First-principles data

ordered Mg0.5Zn0.5Sc2O4 (F-43m), cell parameters taken from MgZnGa4O8
functional: PBE
hole mass (harmonic mean over directions): 1.112 m_e

Ga2SeS (P-3m1)
functional: PBE+D3(BJ)
volume: 23.0 Å³ per atom

Pb2LaTaO6 (Amm2)
functional: vdW-DF
theoretical smallest direct gap: 2.933 eV

TiPt4Te6Se4 (P3m1)
functional: rev-vdW-DF2
remark: doubtful
lattice constant c: 26.89 Å

LiAsO3 (lithium metaarsenate) (R3m)
functional: PBE+D3(BJ)
remark: doubtful
static dielectric constant: 7.5

AgGaO2 (R-3m), on the lattice of AgInO2
functional: HSE06
theoretical smallest direct gap: 2.547 eV
measured: unstrained AgGaO2 (Pna21): band gap 2.19 eV (powder)

hexagonal FeGe (P6/mmm), no spin
functional: PBEsol
remark: doubtful
density of states within about 0.4 eV of the Fermi level: 1.572 states/eV per atom

TiSi3C4 (P3m1)
functional: SevenNet-0 (machine-learned potential)
lowest optical phonon at the zone centre (negative if imaginary): 116.7 cm⁻¹

cubic BaZrO3 (Pm-3m), started as Pm-3m
functional: LDA
shear modulus (Hill average): 103.9 GPa
Young's modulus (Hill average): 260.3 GPa
elastic constant C11: 349.9 GPa
elastic constant C12: 88.17 GPa
elastic constant C44: 88.98 GPa
measured: shear modulus 103 GPa (cubic perovskite), Young's modulus 243 GPa

MgCdHgS3 (P3m1)
functional: PET-OMAD-S (machine-learned potential)
shear modulus (Hill average): 15.28 GPa
Young's modulus (Hill average): 42.12 GPa
elastic constant C11: 83.66 GPa
elastic constant C12: 48.12 GPa
elastic constant C13: 41.76 GPa
elastic constant C33: 88.08 GPa

Sb2O3 (diantimony trioxide) (Fdd2)
functional: HSE06@PBE
theoretical smallest direct gap: 4.136 eV
measured: Sb2O3 (orthorhombic, Pccn): optical gap 3.3 eV

NaCl-type cadmium telluride
functional: PBEsol
formation energy: -0.25 eV per atom
measured: CdTe (F-43m): formation enthalpy -24.1 kcal/mol

ordered CsSnCl1.5Br1.5 (P4mm), +1.6% (110) biaxial strain, out-of-plane dimension fixed
functional: PBEsol
mean distance to the nearest neighbour: 2.986 Å
shortest distance from Cl to its first shell of neighbours: 2.661 Å
longest distance from Cl to its first shell of neighbours: 2.902 Å

RbLaS2 (R-3m)
functional: r2SCAN
remark: without LO-TO splitting
highest zone-center phonon: 242 cm⁻¹

LuAuSn (P6_3mc)
functional: TPSS
density of states at the Fermi level: 0.152 states/eV per atom

ZrPtS4 (P2/m), biaxial ε∥ = +1.6%, (100) plane
functional: r²SCAN+D3(BJ)-ATM
theoretical smallest direct gap: 1.158 eV

AuCuPtSn (F-43m)
functional: rev-vdW-DF2
density of states within about 0.2 eV of the Fermi level: 0.429 states/eV per atom
mean Fermi velocity: 8.352 10⁵ m/s

PbSnPBi (R3m)
functional: PET-MAD-S 1.6 (machine-learned potential)
remark: doubtful: it relaxed to a cell whose proportions differ from the given one's by over 8%
elastic constant C11: 34.52 GPa
elastic constant C12: 45.74 GPa
elastic constant C13: 24.23 GPa
elastic constant C33: 23.93 GPa
elastic constant C44: 4.54 GPa

ZrMoSiGe (Pmmm), under 12 GPa pressure
functional: PBEsol
volume: 15.2 Å³ per atom

YTeCl (P6_3mc)
functional: PBE+D3(BJ)
lowest optical phonon at the zone centre (negative if imaginary): 35.44 cm⁻¹
mean electronic relative permittivity: 6.641
long-wavelength refractive index (mean over directions): 2.577
birefringence (extraordinary less ordinary index): -0.369

Y3NTe3 (P-62m)
functional: PBE
lowest optical phonon at the zone centre (negative if imaginary): 63.25 cm⁻¹

ordered Cd0.75Zn0.25Se0.75Te0.25 (P3m1)
functional: PBEsol
formation energy: -0.52 eV per atom

FeTi2S4 (C2/m), biaxial ε∥ = +2%, (001) plane
functional: LDA
remark: doubtful: the average over energy may be far from the value at the Fermi level itself, and can even change the other way
density of states within about 0.2 eV of the Fermi level: 0.534 states/eV per atom

KSrCO3F (P-6m2)
functional: PBE
electron effective mass: 0.61 electron masses